At the SevenNet-0 (machine-learned potential) level, Ag5Pb2O6 (space group P-31m) shows a volume of 16 A^3/atom. In the lab, it shows a volume of 15.13 Å³/atom (diffraction). According to DFT-LDA, an atomically thin sheet of YCI (uniaxial strain ε_yy = +3%, y in-plane and ⊥ shortest lattice vector) has a unit-cell parameter a of 3.797 angstrom, a lattice constant b of 7.330 angstrom, an average nearest-neighbor distance ⟨d_NN⟩ of 2.232 angstrom, a vertical height h between the lowest and highest atoms of 6.764 angstrom, a minimum first-shell distance around C of 1.319 angstrom and a maximum first-shell bond length around carbon of 1.319 angstrom. At the WC level, cubic perovskite SrTiO3 (remark: doubtful: it includes the strain energy of another functional's geometry) shows an energy relative to the R3m phase of -2.93 meV atom⁻¹. At the B3LYP+D3(BJ)-ATM level, rhombohedral double perovskite Ba2BiTaO6 (-0.8% (0001) biaxial strain) shows a theoretical lowest direct band-gap energy E_dir of 4.081 eV. When Ba2BiTaO6 (R-3) is measured, the band gap is 3.2 eV (film, 40 nm, optical absorption). At the PET-OMat-S (machine-learned potential) level, Hf5Ge3 (space group P6_3/mcm) (-0.5% (10-10) biaxial strain) shows a volume of 19 A^3/atom. At the DFT (PBEsol) level, GeO2 (space group Pccn) shows a formation enthalpy of -1.6 eV/atom. In experiments on GeO2 (P3121), the formation enthalpy is -554.6 kJ/mol, or -1.916 eV per atom (at 298 K, by fluorine reaction calorimetry). According to DFT (PBEsol), wurtzite InSb (space group P6_3mc) has a softest optical mode frequency at q = 0 (negative if unstable) of 26.02 cm⁻¹. According to DFT (PBE), ScFe3Pt3P4 (space group Amm2) (ferromagnetic configuration) has a net magnetic moment μ of 0.2 Bohr magnetons per atom. According to DFT (PBEsol), BaSrZr2O6 (space group Amm2) (+1.5% (100) biaxial strain) has a unit-cell parameter a of 8.242 angstrom, a lattice constant b of 5.966 angstrom, a lattice parameter c of 5.983 angstrom, a mass per unit volume of 5.684 g/cm³, an average nearest-neighbor distance ⟨d_NN⟩ of 2.196 angstrom and a minimum first-shell distance around O of 2.049 angstrom. According to r2SCAN meta-GGA, NbSi5C6 (space group P3m1) (+1.6% biaxial strain in the (0001) plane) has a mean density of states in a window of roughly ±0.4 eV centred on E_F of 0.176 states/eV per atom, a strain energy of 9.658 meV atom⁻¹ and a mean biaxial stress (tension positive) of 8.354 GPa. At the r2SCAN meta-GGA level, PbSi7C4 (space group P3m1) (remark: doubtful: it includes the strain energy of another functional's geometry) shows a formation enthalpy of 0.2 eV/atom. At the DFT (PBE) level, GdScO3 (space group P3m1) (on the lattice of LaScO3) shows a net magnetic moment μ of 1.4 Bohr magnetons per atom. At the DFT (PBEsol) level, β-TeO3 ([0001], [11-20] shear strain component = +3.38%) shows a strain energy of 6.842 meV atom⁻¹ and a shear stress σ_s of 5.531 GPa. According to PET-OMAD-S+D3(BJ) (machine-learned potential), ordered Mo0.75W0.25S2 (space group Imm2) (+1.5% (010) biaxial strain) has a strain energy of 6.799 meV atom⁻¹ and a mean biaxial stress (tension positive) of 4.343 GPa. At the DFT (PBEsol) level, Sr3Zr2TiO9 (space group Cmmm) shows a polycrystalline shear wave velocity of 3.747 km s⁻¹ and a θ_D from the mean sound velocity of 525.5 K. According to MACE-MPA-0 (machine-learned potential), CaInAs (space group P6_3/mmc) has an elastic constant C11 of 55.15 GPa, an elastic constant C12 of 73.01 GPa, an elastic constant C13 of 26.35 GPa, an elastic constant C33 of 49.30 GPa and an elastic constant C44 of 11.31 GPa. According to DFT (PBE), ZrSnS4 (space group Cmmm) (remark: without LO-TO splitting) has a maximum zone-center phonon frequency (no LO-TO splitting) of 365 cm⁻¹. At the DFT (PBE) level, β-Si3N4 (-1% (10-10) biaxial strain) shows a lattice parameter c of 2.896 angstrom, a mass per unit volume of 3.175 g/cm³, an average nearest-neighbor distance ⟨d_NN⟩ of 1.737 angstrom, a minimum first-shell distance around Si of 1.736 angstrom, a maximum first-shell bond length around silicon of 1.747 angstrom and a strain perpendicular to the (10-10) plane of 0.710 %. When unstrained Si3N4 (P63/m) is measured, a = 7.601, c = 2.906 Å (200 K, diffraction). When unstrained Si3N4 (β, P63/m) is measured, the density is 3200 kg/m³, or 3.2 g/cm³. At the optB88-vdW level, Mg2CdWO6 (space group Imm2) (remark: doubtful: it includes the strain energy of another functional's geometry) shows a formation enthalpy of -2.2 eV/atom. At the DFT (PBEsol) level, LaBiFe2O6 (space group R3) (+0.8% (0001) biaxial strain) shows a theoretical electronic band gap of 0.0 eV. When unstrained LaBiFe2O6 (orthorhombic perovskite, Pnma) is measured, the band gap is 2.17 eV (ceramic, UV-Vis-NIR diffuse reflectance). At the r2SCAN meta-GGA level, SiO2 (space group Fd-3m) (remark: doubtful) shows a hole conductivity effective mass (directional harmonic mean) of 1.542 m_0. According to DFT (PBEsol), AgCu3O2 (space group R-3m) has a bulk modulus K of 89 GPa. According to DFT (PBEsol), Sn4S5Se2Te (space group Cm) (+0.75% (001) biaxial strain) has a mean density of states in a window of roughly ±0.4 eV centred on E_F of 0.125 states/eV per atom, a strain energy of 0.702 meV atom⁻¹ and a mean biaxial stress (tension positive) of 0.643 GPa. At the rev-vdW-DF2 level, Ge2Si3C3Sn2 (space group R3m) shows a unit-cell parameter a of 3.293 angstrom, a lattice parameter c of 53.41 angstrom, a mass per unit volume of 4.995 g/cm³ and an average nearest-neighbor distance ⟨d_NN⟩ of 2.111 angstrom. According to DFT (PBEsol), Li4GeSiP4 (space group Amm2) (at the lattice parameters of Li4PbSiP4) has an average nearest-neighbor distance ⟨d_NN⟩ of 2.417 angstrom and a mean distance d_avg of the 7 nearest atoms from the Ge site of 2.851 angstrom. According to r2SCAN meta-GGA, Pb2BiNbO6 (space group Amm2) (at the lattice parameters of Ba2BiNbO6) has an average nearest-neighbor distance ⟨d_NN⟩ of 2.064 angstrom and a mean distance d_avg of the 11 nearest atoms from the Pb site of 3.079 angstrom. According to B3LYP, ZrCoBi (space group F-43m) (under uniaxial strain of +1.5% in the [110] direction, other dimensions fixed) has a theoretical lowest direct band-gap energy E_dir of 2.805 eV. According to r2SCAN meta-GGA, CoNi3Si8 (space group Pmmm) (remark: doubtful) has a mean density of states in a window of roughly ±0.4 eV centred on E_F of 0.180 states/eV per atom. At the PBEsol+SOC level, B1 LaS (external pressure of 3 GPa) shows a mean density of states in a window of roughly ±0.2 eV centred on E_F of 0.563 states/eV per atom and an average electron speed at the Fermi level of 7.004 10⁵ m/s. At the PET-OMat-S (machine-learned potential) level, Nd2Li3Ag (space group R-3m) (+1% uniaxial strain parallel to [0001]) shows a strain energy of 0.272 meV atom⁻¹ and a uniaxial stress (tension positive) of 0.336 GPa. At the PET-OMAD-S (machine-learned potential) level, Ta3Nb5N8 (space group Pm) (at 4 GPa) shows a volume of 10 A^3/atom. According to DFT (PBE), wurtzite ZnSe (space group P63mc) (remark: without LO-TO splitting) has a maximum zone-center phonon frequency (no LO-TO splitting) of 202 cm⁻¹. Experimentally, ZnSe (zinc blende, F-43m) has a highest zone-centre phonon of 205 cm⁻¹ (powder, 300 K, Raman scattering).